Simulation summary

Crystal, Symmetry, System, Theory, Remark, Result, experimental value
BaAl2Sn3, P6/mmm, -, PBEsol, doubtful: it relaxed to a cell whose proportions differ from the given one's by over 8%, product of resistivity and electron mean free path along the c direction 8.478 10⁻¹⁶ Ω m², -
Cd₃HgSTe₃, Pm, -, PBEsol, -, ΔHf -0.34 eV atom⁻¹, -
ZrSn₆, Fm-3m, at the lattice parameters of ZrIn₆, HSE06, "doubtful: the k-mesh, or the interpolation on it, may be too coarse", density of states within about 0.2 eV of the Fermi energy 0.358 states/eV per atom, -
Co₃NiTe₈, R-3, -, r2SCAN, -, ΔHf -0.13 eV atom⁻¹, -
Gd₂Si₂O₇ (gadolinium pyrosilicate), C2/m, +1.5% biaxial strain parallel to (100), PBEsol, -, volume per atom 13.6 Å3/atom, unstrained Gd2Si2O7 (P-1): volume 12.29 Å³/atom (diffraction)
SrCu₂Sn, R-3m, -, N12, without LO-TO splitting, ω_max(Γ) 196 cm^-1, -
Al₃Rh₂, P-3m1, -, PBEsol, -, ΔHf -0.81 eV atom⁻¹, -
NaFeS₃, R-3, +2% biaxial strain parallel to (0001), r2SCAN, -, unit-cell parameter a 6.076 Å; length of lattice vector c 18.28 Å; mass per unit volume 2.984 g cm⁻³; mean nearest-neighbor separation 2.361 Å; shortest Na nearest-neighbour distance 2.913 Å; longest Na–X distance (X = first-shell neighbor) 3.413 Å, -
In₂Al₅As₄P₃, R3m, +1% biaxial strain parallel to (0001), PBEsol, doubtful, "relative permittivity εr (electronic contribution, averaged over directions) 9.938; orientationally averaged refractive index in the long-wavelength limit 3.152", -
PbZrO₃ (lead zirconate), R-3c, -, PBEsol, -, volume per atom 14.0 Å3/atom, "PbZrO3 (Pbam): volume 14.25 Å³/atom (300 K, diffraction)"
alpha-Ti, P63/mmc, -, r2SCAN, -, basal-plane ρλ 13.04 10⁻¹⁶ Ω m²; product of resistivity and electron mean free path along the c direction 10.38 10⁻¹⁶ Ω m², -
BaHgAsH, P4/nmm, -, r2SCAN, -, ΔHf -0.60 eV atom⁻¹, -
α-strontium metasilicate, -, +1.2% biaxial strain parallel to (001), r2SCAN+D3(BJ), -, "relative permittivity εr (electronic contribution, averaged over directions) 2.619; orientationally averaged refractive index in the long-wavelength limit 1.618", "unstrained SrSiO3 (C2/c): refractive index 1.634 (at 656 nm, greatest principal value, immersion method)"
Ce₃CoSn, Pm-3m, -, mBEEF, doubtful, ΔHf -0.43 eV atom⁻¹, -
Pd₆Ag₂B, Fm-3m, -, PBEsol, -, lowest q = 0 optical phonon frequency ν_opt (minus sign if imaginary) 68.80 cm^-1; electron-phonon coupling constant λ 0.093; electron mean free path at 300 K 39.60 nm, -
BaPtCu₄, P-6m2, -, HSE06, -, ΔHf -0.21 eV atom⁻¹, -
HfTa₂N, P4/nmm, -, PET-OMat-S (machine-learned potential), without LO-TO splitting, ω_max(Γ) 544 cm^-1, -
ordered PbSe₀.₅Te₀.₅, Pmm2, [010] axis strained uniaxially by +1.6%, GFN1-xTB (tight binding), -, energy relative to the unstrained structure 5.366 meV/atom; applied uniaxial stress (σ > 0 for tension) 3.710 GPa, -
layered perovskite strontium orthotitanate, -, -, DD-r2SCANH, -, computed energy band gap 4.30 eV, "band gap 3.33 eV (Ruddlesden-Popper n=1 layered perovskite, tetragonal, powder, UV-Vis diffuse reflectance)"
Y₂CrN, R-3m, -1.5% biaxial strain parallel to (0001), PBEsol, -, lowest q = 0 optical phonon frequency ν_opt (minus sign if imaginary) 94.26 cm^-1, -
Rb₂KNaPt₂C₄, Cm, -, r2SCAN, doubtful, direction-averaged hole mass mh (harmonic mean) 0.486 m_0, -
Pt4Zn3Al, I4/mmm, -, optPBE-vdW, -, volume per atom 14.8 Å3/atom, -
SrPbHgO₂ICl, Cm, -, r2SCAN, -, computed energy band gap 2.89 eV, -
EuSnSeTe, R-3m, -, PET-OMat-S (machine-learned potential), -, modulus of rigidity (Hill average) 20.48 GPa; Young's modulus E in the Hill approximation 52.55 GPa; elastic constant C11 65.14 GPa; elastic constant C12 23.53 GPa; elastic constant C13 32.13 GPa; elastic constant C33 56.67 GPa, -